Crystal; Space group; System; Theory; Remark; Volume [Å³/atom]; experiment
monoclinic NaV6CuO12; P2; -; PBE+U; -; 13.2; -
monoclinic GeSi2O6; C2; -; r2SCAN meta-GGA; -; 12.9; -
monoclinic Li4TiNi3O8; C2/m; -; PBE+U; -; 8.9; -
orthorhombic Sc2GaN3; Immm; at 20 GPa; r2SCAN meta-GGA; -; 10.0; -
rhombohedral MgSiO3; R32; +2.4% uniaxial strain along [1-100]; DFT (PBE); -; 9.0; unstrained MgSiO3 (Pbca): volume = 10.41 Å³/atom (diffraction)
SnC; R3m; -; PET-MAD-S 1.6 (machine-learned potential); -; 16.1; -
HfTaB2; P4/mmm; -; MACE-MPA-0 (machine-learned potential); -; 13.2; -
SnSiC2; P3m1; -2.25% biaxial strain in the (0001) plane; DFT-LDA; -; 12.1; -
orthorhombic ordered Zr0.5Hf0.5Si0.5Ge0.5; Pmm2; -; DFT-LDA; -; 17.5; -
Cd2Hg2ZnS5; Imm2; -; Stillinger-Weber (force field); -; 23.8; -
orthorhombic CsCu2Cl3; Cmcm; +0.8% biaxial strain in the (001) plane; DFT (PBEsol); -; 25.8; unstrained CsCu2Cl3 (Cmcm): volume = 26.32 Å³/atom (diffraction)
rock-salt NbC; -; -; rSCAN; -; 11.2; volume = 11.16 Å³/atom (diffraction)
orthorhombic Fe2GaO4; Imma; -; DFT (PBEsol); -; 10.3; -
cubic PbMoO3; -; -; DFT (PBEsol); -; 12.6; -
CuAu-I-type MnPt; -; -; DFT (PBE); doubtful: the run may have ended in a false, metastable or unconverged electronic or spin state; 14.9; volume = 13.79 Å³/atom (diffraction)
tetragonal MgPb; P4/mmm; +3.6% biaxial strain in the (001) plane; DFT-LDA; -; 24.9; -